First-principles data

zircon-type hafnium silicate | DFT-LDA | calculated widest gap near the Fermi level: 5.088 eV | calculated gap between filled and empty levels: 5.088 eV; vs measured: HfSiO4 (amorphous): band gap = 6.0 eV
2H-tin disulfide, free-standing 2D crystal, 1-layer-thick film | TPSS | calculated band gap: 1.7 eV; vs measured: SnS2 (P-3m1): band gap = 2.27 eV (monolayer)
Cd2Zn3S4Se in R3m, (11-20) surface, 5.9 Å film | DFT-LDA | calculated smallest direct gap: 1.885 eV
orthorhombic ordered Hf0.5Zr0.5Si(010) surface in Pmc2_1, 10.6 Å slab | GGA-PBE | work function: 3.9 eV
Heusler TiCo2Sn(110) surface, 4.2 Å slab | r2SCAN meta-GGA (remark: doubtful) | net magnetic moment: 0.2 μB/atom
rhombohedral GST124 (GeSb2Te4) in R3m, I on the Te site (I_Te) (next to 3 Ge and 3 Sb), doped with 25% iodine | rev-vdW-DF2 | lattice constant a: 4.469 Å | lattice constant c: 39.50 Å | mean distance from the doped site to its 6 nearest neighbours: 3.335 Å | change in volume per atom: 4.339 %
lonsdaleite (carbon) | GGA-PBEsol | volume: 6 Å³/atom; vs measured: volume = 5.56 Å³/atom (diffraction)
rhombohedral PdHfO3 in R-3 | GGA-PBE (remark: doubtful: the cell's symmetry or starting geometry may have kept it from a lower structure) | mean distance to the nearest neighbour: 2.085 Å | shortest distance between two atoms: 2.041 Å
hexagonal silica (SiO2) in P6_222 | GGA-PBE | lattice constant a: 5.107 Å | lattice constant c: 5.588 Å | density: 2.371 g/cm³ | mean distance to the nearest neighbour: 1.623 Å | mean distance from Si to its 4 nearest neighbours: 1.623 Å; vs measured: a = 4.999, c = 5.457 Å (high quartz, high-temperature form), density = 2.533 g/cm³ (β-quartz)
monoclinic Mn4S5O3 in Pm | PET-OMat-S (machine-learned potential) (remark: not the ground state) | elastic Debye temperature: 318.5 K
MnP-type platinum silicide, Co on the Pt site (Co_Pt), 1 in every 16 substituted | GGA-PBE | density of states within about 0.4 eV of the Fermi level: 0.269 states/eV per atom
GaAlO3, (0001) surface slab, thickness ≈ 9 Å, Bi substituted for the outermost Ga | r2SCAN meta-GGA | electron affinity: 0.7 eV
2H-WTe2 in P63/mmc, sheet, 3 layers | B3LYP | ionization energy: 5.1 eV
rhombohedral Ag2GeWSe6 in R3, neutral W-on-Ag antisite (W_Ag) (site 1 of 2), 30-atom host supercell | GGA-PBEsol | mean outward shift of the defect site's first shell of neighbours: -0.216 Å | largest shift of a host atom: 0.322 Å
rhombohedral RbLaS2 in R-3m, neutral La-on-Rb antisite (La_Rb), (0001) biaxial strain ε = -2%, 28-atom cell, relative to the pure elements | PBE+D4 (remark: doubtful: it includes the strain energy of another functional's geometry) | formation energy: 0.3 eV
In3Al3AsP5 in Cm | GGA-PBEsol | volume: 23 Å³/atom
B1 cesium chloride(110) surface, 9.7 Å slab | GGA-PBEsol | ionization energy: 5.6 eV; vs measured: CsCl (Pm-3m): ionisation energy = 7.71 eV (photoelectric threshold)
tetragonal ordered Hf0.5Zr0.5SiO4 in I-4m2, neutral Hf-on-Si antisite (Hf_Si) (site 2 of 2), 36-site supercell, all Δμ = 0 relative to the elemental phases | DFT-LDA (remark: doubtful: it includes the strain energy of another functional's geometry) | formation energy: 0.9 eV
antifluorite potassium hexachloroplatinate(111) surface, 11.5 Å slab | DFT-LDA | calculated band gap: 1.6 eV
orthorhombic W2MoGe2Si4 in Imm2 | DFT-LDA | density of states within about 0.4 eV of the Fermi level: 0.170 states/eV per atom
hexagonal MoFe3(0001) surface in P6_3/mmc, 6.1 Å slab | CHGNet 0.3.0 (machine-learned potential) | surface energy: 1.5 J/m2
Ta3Ge4Si2 in C222 | rev-vdW-DF2 | density of states within about 0.4 eV of the Fermi level: 0.323 states/eV per atom
monoclinic ordered W0.5Mo0.5S2 in Cm, free-standing 2D crystal, 2 layers thick | DFT-LDA | cleavage energy: 0.3 J/m2
orthorhombic HfMoSi(010) surface in Pnma, 5.2 Å slab | GGA-PBE | density of states within about 0.2 eV of the Fermi level: 0.924 states/eV per atom